compound & space group & case & experiment & functional & remark & result \\
\hline
rock-salt SrS & #225 & - & zone-centre TO phonon 185 cm⁻¹ & DFT (PBEsol) & without LO-TO splitting & top optical phonon 185 cm-1 \\
3C-SiC & #216 & under biaxial strain of -3.6% in the (001) plane & unstrained SiC (F-43m): volume 10.35 Å³/atom (diffraction) & GFN1-xTB (tight binding) & - & volume 11 Å³/atom \\
LaI$_3$ & #176 & - & LaI3 (Cmcm): band gap 3.3 eV & HSE06@PBE & - & calculated band gap 4.2 eV \\
ordered Ga$_{0.25}$Al$_{0.75}$Sb$_{0.5}$As$_{0.5}$ & #115 & - & - & WC & - & energy of formation -0.3 eV/atom \\
cubic BP & - & at 5 gigapascals & BP (zincblende, F-43m) at ambient pressure: electron mass 0.67 m_e (300 K) & r2SCAN meta-GGA & - & mean electron mass 0.30 m_e \\
AlN & - & under biaxial strain of +1% in the (10$\bar{1}$0) plane & unstrained AlN (wurtzite, P63mc): band gap 6.28 eV (300 K) & HSE06+D3(BJ) & - & calculated band gap 5.4 eV \\
Ag & - & - & - & WC & - & mean Fermi velocity 14.44 10⁵ m/s \\
Ga2PAs & I-42d & on the lattice of In2PAs & GaP0.5As0.5 (alloy, F-43m): smallest direct gap 2.04 eV (polycrystal, 1e+17 carriers per cm³, 300 K, electroreflectance) & HSE06 hybrid DFT & - & calculated smallest direct gap 0.215 eV \\
NaP$_3$ & #166 & - & - & DFT-LDA & - & calculated smallest direct gap 0.630 eV \\
AlAs & - & - & electron mass 0.71 m_e (density-of-states, X minimum) & DFT (PBE) & - & mean electron mass 0.32 m_e \\
NbZr$_2$HfN$_4$ & #187 & - & - & r2SCAN meta-GGA & - & elastic constant C33 552.4 GPa; elastic constant C44 125.6 GPa; Poisson's ratio (Hill average) 0.258; longitudinal speed of sound in a polycrystal 7.341 km/s; transverse speed of sound in a polycrystal 4.194 km/s; elastic Debye temperature 613.6 K \\
C15 Laves phase V$_2$Ta & - & at 6 gigapascals & - & r2SCAN meta-GGA & - & density of states within about 0.2 eV of the Fermi level 1.257 states/eV per atom \\